Ga2AlInO6 (R3, #146) by MACE-MPA-0 (machine-learned potential) → volume 10.4 Å³/atom
Cd8SSeTe6 (Pmm2, #25), neutral Cd vacancy defect (next to 1 Se and 3 Te), 32-atom cell, chemical potentials of the pure elements by MACE-MPA-0 (machine-learned potential) → formation energy 1.51 eV
NbTiCN (P4/mmm, #123), (110) facet, d_slab = 6.6 Å by WC → density of states within about 0.2 eV of the Fermi level 0.394 states/eV per atom
GaCuS2 (R-3m, #166) by LDA → density of states within about 0.4 eV of the Fermi level 0.374 states/eV per atom
AlGa2SbAs2 (Imm2, #44), (010) facet, d_slab = 12.5 Å by PBE → electron affinity 4.07 eV
BaAl4 (I4/mmm) by PBEsol → density of states within about 0.2 eV of the Fermi level 0.276 states/eV per atom
GaS (P-6m2, #187) by PBE+D3(BJ) → hole mass (harmonic mean over directions) 0.382 m_e
Fe4B3 (C2/c, #15), (001) facet, d_slab = 3.7 Å by PBE → density of states within about 0.2 eV of the Fermi level 0.817 states/eV per atom, spin polarisation near the Fermi level -34.08 %, largest spin moment on one atom 2.310 μB
AlGa2AsSb2 (Cm, #8), neutral Al self-interstitial, 36-atom cell, chemical potentials of the pure elements by AM05 (remark: doubtful: it includes the strain energy of another functional's geometry) → formation energy 1.10 eV
Sc4S3Se3, neutral Se on the S site (6-fold site) in a sheet, 20-atom cell, chemical potentials of the pure elements by PBE → formation energy 0.29 eV
AlTlF4 (I4/mcm, #140), Ge dopant on an Al site, substituted fraction x = 1/4 by mBJ → net spin moment of the cell 1 μB, largest spin moment on one atom 0.494 μB
ZnSe, film with its surfaces parallel to the (10-10) planes, approximately 14 Å thick by PBE → electron affinity 4.01 eV
PtPdSi (F-43m), Cu substituting for Pd, 1 in 8 by PBE (remark: doubtful) → substitution energy 0.97 eV
AlN (Fm-3m, #225) by revPBE → calculated smallest direct gap 5.689 eV [lab value: AlN (F-43m): smallest direct gap = 5.93 eV (film, spectroscopic ellipsometry)]
WTeS (Cm, #8) by rev-vdW-DF2 → mean distance from S to its 3 nearest neighbours 2.416 Å, mean distance from Te to its 3 nearest neighbours 2.742 Å
RuCo (P3m1), Fe substituting for Co (site 1 of 4), 6.25% Fe by PBEsol → lattice constant a 2.616 Å, lattice constant c 16.13 Å, mean distance from the doped site to its 12 nearest neighbours 2.571 Å, change in volume per atom 0.070 %